[DFT (PBEsol)] T2-Mo5B2Si, pressure: 15 GPa: volume = 11.8 Å³ per atom; vs experiment: Mo5B2Si (I4/mcm) at ambient pressure: volume 12.47 Å³/atom (diffraction)
[PW91] half-Heusler PtLuSb: volume = 23.3 Å³ per atom
[DFT (PBE)] ordered Na0.75Li0.25S (P-6m2): volume = 21.4 Å³ per atom
[DFT (PBEsol)] AgHP2O6 (R32): volume = 7.9 Å³ per atom
[DFT (PBE)] lead titanate (R3m): volume = 12.9 Å³ per atom; vs experiment: PbTiO3 (P4mm): volume 12.62 Å³/atom (298 K, diffraction)
[DFT (PBE)] titanium orthosilicate (Cmmm), (001) plane strained biaxially by +1%: volume = 9.5 Å³ per atom
[DFT (PBEsol)] CSi7 (Cm), (001) plane strained biaxially by -0.75%: volume = 17.0 Å³ per atom
[DFT (PBEsol)] SbGa2AlN4 (P-42m): volume = 12.8 Å³ per atom
[r2SCAN meta-GGA] HfTi2Ta3N6 (Pmm2), +0.75% uniaxial strain along [001]: volume = 10.5 Å³ per atom
[DFT (PBEsol)] rock-salt GeTe (Fm-3m), at 2 GPa: volume = 24.8 Å³ per atom; vs experiment: GeTe (Fm-3m) at ambient pressure: volume 27.16 Å³/atom (diffraction)
[DFT (PBE)] CuPt-ordered Al0.5Ga0.5As: volume = 23.7 Å³ per atom
[r2SCAN+D3(BJ)] ReSnS2Se2 (P3m1): volume = 21.5 Å³ per atom
[CHGNet 0.3.0+D3(BJ) (machine-learned potential)] In2YSc3N6 (C2/m): volume = 12.2 Å³ per atom
[MACE-MPA-0 (machine-learned potential)] InAg2Tm (Fm-3m): volume = 21.0 Å³ per atom; vs experiment: volume 20.24 Å³/atom (diffraction)
[r2SCAN meta-GGA] β-lithium sulfate, under uniaxial strain of -1.5% in the [010] direction: volume = 11.6 Å³ per atom; vs experiment: unstrained Li2SO4 (P21/c): volume 11.70 Å³/atom (diffraction)
[DFT (PBEsol)] yttrium orthoaluminate (R-3), pressure: 4.5 GPa: volume = 10.9 Å³ per atom; vs experiment: YAlO3 (P63/mmc) at ambient pressure: volume 12.34 Å³/atom (diffraction)